Simulation summary

1. Al5N2PAs2 (space group Imm2): AM05 D(E) averaged from about 0.2 eV below to about 0.2 eV above EF 0.038 states/eV per atom
2. Ga7Nb10 (space group P-31m): PET-MAD-S 1.6 (machine-learned potential) isotropic shear modulus μ (Hill approximation) 78.13 GPa, VRH Young's modulus 199.1 GPa, single-crystal elastic constant C11 276.5 GPa, single-crystal elastic constant C12 103.0 GPa, single-crystal elastic constant C13 75.62 GPa, single-crystal elastic constant C33 262.2 GPa
3. Ni5Al4Ru (space group P3m1), using the RuCo4Ni5 cell parameters: HSE06 hybrid DFT total magnetic moment per atom 0.31 μ_B/atom
4. PbGaKS4 (space group I-4), using the KGaSnS4 cell parameters: HSE06 hybrid DFT calculated band gap 2.87 eV
5. Ti3Cu4 (space group I4/mmm), -2.4% uniaxial strain along [001]: r2SCAN meta-GGA D(E) averaged from about 0.2 eV below to about 0.2 eV above EF 0.393 states/eV per atom, near-EF spin polarization -8.53 %, largest atomic spin magnetic moment 0.371 Bohr magnetons, energy difference ΔE with respect to the unstrained lattice 4.166 meV per atom, uniaxial stress (+ tensile, − compressive) -3.926 GPa; vs lab value: unstrained Ti3Cu4 (I4/mmm): ordered moment = 0.17 μB (single crystal, for Ti, 5 K, single-crystal neutron diffraction)
6. rhombohedral perovskite NbKO3, [11-20], [1-100] shear strain component = +1.5%: DFT (PBEsol) energy difference ΔE with respect to the unstrained lattice 0.641 meV per atom, shear stress τ 1.070 GPa
7. stannite Cu2ZnSiS4 (space group I-42m), +0.8% biaxial strain in the (110) plane: r2SCAN meta-GGA calculated band gap 1.62 eV; vs lab value: unstrained Cu2ZnSiS4 (β): band gap = 3.2 eV (approximate value)
8. Sn6NiPd (space group P-1): HSE06 hybrid DFT calculated band gap 0.00 eV
9. GaAlZnCu4Mn (space group P4/mmm): DFT (PBEsol) formation enthalpy -0.09 eV atom⁻¹
10. VTiHf2O8 (space group C2/m): r2SCAN meta-GGA largest atomic spin magnetic moment 1.000 Bohr magnetons
11. SnK2Br6 (space group I4/m): DFT (PBEsol) calculated band gap 1.58 eV
12. CH3GeNO (space group Pnma): rVV10 mean atomic volume 12.5 Å³/atom
13. NbRu2Al3 (space group P4/mmm): DFT (PBEsol) mean atomic volume 14.3 Å³/atom
14. MnGa2Al6 (space group P-62c): HSE06 hybrid DFT calculated band gap 0.00 eV
15. PdHF6 (space group C2/m), -1.5% equibiaxial strain in (001): r2SCAN+D3(BJ) a 4.872 Å, b 8.070 Å, lattice parameter c 5.134 Å, mass per unit volume 4.094 g/cc, mean nearest-neighbour (NN) spacing 1.595 Å, minimum distance from Pd to its nearest neighbors 1.865 Å
16. C8H10N2O6 (space group P1), uniaxial strain ∥ [100]: -2.4%: rVV10 (remark: doubtful: the cell isn't fully relaxed) energy difference ΔE with respect to the unstrained lattice 0.164 meV per atom, uniaxial stress (+ tensile, − compressive) -0.433 GPa